{"compound": "CrGa", "space_group": "I41/amd", "method": "DFT-PBEsol", "remark": "not the ground state", "electronic density of states near the Fermi level (within about 0.2 eV) [states/eV per atom]": 1.277, "spin polarization around the Fermi energy [%]": 43.40, "largest on-site spin moment [μ_B]": 1.986}
{"compound": "La6MoO12", "space_group": "R-3", "method": "DFT-PBEsol", "lowest ω_opt(Γ) (< 0 if imaginary) [cm-1]": 84.00, "mean high-frequency relative permittivity": 5.049, "orientationally averaged refractive index in the long-wavelength limit": 2.247, "extraordinary minus ordinary refractive index": -0.080}
{"compound": "Zr2GaB", "space_group": "R-3m", "method": "SevenNet-l3i5 (machine-learned potential)", "bulk modulus [GPa]": 106}
{"compound": "HfTiZr2Ta4Ge4", "space_group": "P4mm", "method": "DFT-r2SCAN", "cell length a [Å]": 3.854, "unit-cell parameter c [Å]": 14.68, "D_calc [g/cc]": 10.84, "average nearest-neighbor distance [Å]": 2.745, "shortest Hf–X distance (X in the first shell) [Å]": 2.791, "longest Hf bond length in the first coordination shell [Å]": 2.799}
{"compound": "TaMoCo3Ni3", "space_group": "Amm2, No. 38", "method": "DFT-HSE06", "lowest ω_opt(Γ) (< 0 if imaginary) [cm-1]": 107.9}
{"compound": "LaY3Hf4O14", "space_group": "R-3m, No. 166", "system": "-1.5% biaxial strain parallel to (0001)", "method": "vdW-DF2", "m_e* [mₑ]": 0.70}
{"compound": "Ru2B3", "space_group": "P6_3/mmc, No. 194", "system": "+3.38% shear, axes [11-20] and [0001]", "method": "revTPSS", "electronic density of states near the Fermi level (within about 0.2 eV) [states/eV per atom]": 0.204}
{"compound": "LuAu2", "space_group": "P6/mmm, No. 191", "system": "+1.2% [0001] uniaxial strain", "method": "PET-OMat-S (machine-learned potential)", "strain energy E_s [meV/atom]": 0.835, "uniaxial normal stress (compression negative) [GPa]": 1.051}
{"compound": "NaRhBr6", "space_group": "R-3, No. 148", "method": "SevenNet-l3i5 (machine-learned potential)", "second-order elastic constant C44 [GPa]": 3.56, "Poisson's ratio (Voigt–Reuss–Hill average)": 0.378, "longitudinal sound velocity v_l (polycrystalline) [km/s]": 2.005, "polycrystalline transverse sound velocity [km/s]": 0.887, "Debye temperature Θ_D from the average sound velocity [K]": 95.25}
{"compound": "AgCN (silver(I) cyanide)", "space_group": "R3m, No. 160", "system": "+1% (11-20) biaxial strain, out-of-plane dimension fixed", "method": "GLLB-SC", "remark": "doubtful", "m_e* [mₑ]": 0.82}
{"compound": "PdAgCuS4", "space_group": "Imma", "system": "at 1.5 GPa", "method": "DFT-HSE06", "remark": "doubtful: the average over energy may be far from the value at the Fermi level itself, and can even change the other way", "electronic density of states near the Fermi level (within about 0.4 eV) [states/eV per atom]": 0.190}
{"compound": "Ru2CoNiSi4", "space_group": "Cmmm, No. 65", "method": "DFT-PBEsol", "atomic volume [Å3/atom]": 11.7}
{"compound": "C4H10N2O4", "space_group": "Pccn, No. 56", "system": "-1% biaxial strain parallel to (010)", "method": "rVV10", "m_e* [mₑ]": 3.42}
{"compound": "Rh4CoSi2", "space_group": "R-3m, No. 166", "method": "LDA+SOC", "net spin moment [μB per atom]": 0.31}
{"compound": "K2TlBr3", "space_group": "Immm, No. 71", "method": "DFT-r2SCAN", "remark": "doubtful", "hole effective mass (harmonic mean over directions) [mₑ]": 0.946}
{"compound": "Eu3Zn6Al3SiGe2", "space_group": "C2, No. 5", "method": "PET-OMat-S (machine-learned potential)", "formation energy per atom [eV/atom]": -0.41}
{"compound": "Ti2NbWC3", "space_group": "Cm", "system": "+1.2% biaxial strain in the (001) plane", "method": "PET-MAD-S 1.6 (machine-learned potential)", "atomic volume [Å3/atom]": 11.8}
{"compound": "TaAg2", "space_group": "Immm, No. 71", "method": "DFT-HSE06", "atomic volume [Å3/atom]": 17.2}
{"compound": "C34H22S4", "space_group": "C2/m, No. 12", "system": "at 1.5 GPa", "method": "rVV10", "computed min. direct gap [eV]": 0.758}
{"compound": "Y5TiZn6", "space_group": "Immm, No. 71", "method": "DFT-r2SCAN", "cell length a [Å]": 4.938, "b-axis length [Å]": 6.921, "unit-cell parameter c [Å]": 14.86, "D_calc [g/cc]": 5.785, "average nearest-neighbor distance [Å]": 2.881}
{"compound": "HfTiMoCo", "space_group": "P4mm, No. 99", "method": "DFT (LDA)", "remark": "doubtful", "net spin moment [μB per atom]": 0.00}
{"compound": "Cs4HClBr2", "space_group": "P2/m, No. 10", "method": "r2SCAN-L", "formation energy per atom [eV/atom]": -1.61}
{"compound": "Al4As3Sb", "space_group": "R3m, No. 160", "system": "+1% [0001] uniaxial strain", "method": "GFN1-xTB (tight binding)", "atomic volume [Å3/atom]": 22.7}
{"compound": "C6H15Cl3CuN2O", "space_group": "Pna2_1, No. 33", "system": "at 1.5 GPa", "method": "rVV10", "net spin moment [μB per atom]": 0.04}
{"compound": "Ru2Te3", "space_group": "R-3, No. 148", "method": "DFT-HSE06", "electronic density of states near the Fermi level (within about 0.2 eV) [states/eV per atom]": 0.423}
{"compound": "CH4As2O", "space_group": "P-42_1m, No. 113", "system": "at 3 GPa", "method": "vdW-DF3-opt1", "remark": "doubtful", "m_e* [mₑ]": 0.69}
{"compound": "Zr5Al2C3", "space_group": "R-3m, No. 166", "method": "MACE-MPA-0 (machine-learned potential)", "second-order elastic constant C44 [GPa]": 100.9, "Poisson's ratio (Voigt–Reuss–Hill average)": 0.236, "longitudinal sound velocity v_l (polycrystalline) [km/s]": 7.218, "polycrystalline transverse sound velocity [km/s]": 4.242, "Debye temperature Θ_D from the average sound velocity [K]": 550.0}
{"compound": "Ga3AlAs3Sb", "space_group": "R3m, No. 160", "system": "+2.4% (0001) biaxial strain, out-of-plane dimension fixed", "method": "DFT-HSE06", "average nearest-neighbor distance [Å]": 2.503, "shortest Al–X distance (X in the first shell) [Å]": 2.537, "longest Al bond length in the first coordination shell [Å]": 2.684}
{"compound": "ScHfAu4", "space_group": "C2/m, No. 12", "system": "+3% shear, axes [001] and [010]", "method": "DFT-PBEsol", "electronic density of states near the Fermi level (within about 0.2 eV) [states/eV per atom]": 0.220, "strain energy E_s [meV/atom]": 5.799, "shear stress [GPa]": 3.433}
{"compound": "hexagonal Mn3Sn", "space_group": "P63/mmc", "method": "DFT-PBEsol", "atomic volume [Å3/atom]": 13.2, "experimental value": "volume = 15.77 Å³/atom (diffraction)"}
{"compound": "Ge2BiSe3", "space_group": "C2/m", "method": "r2SCAN+rVV10", "m_e* [mₑ]": 0.26}
{"compound": "BaSrRu2O6", "space_group": "P63/mmc", "system": "at 2 GPa", "method": "PBEsol+DMFT", "maximum dynamically screened moment of a d shell in the paramagnetic state [μ_B]": 0.684, "largest unscreened (instantaneous) d-shell local moment [μ_B]": 1.655, "quasi-particle mass in units of the bare band mass": 1.768}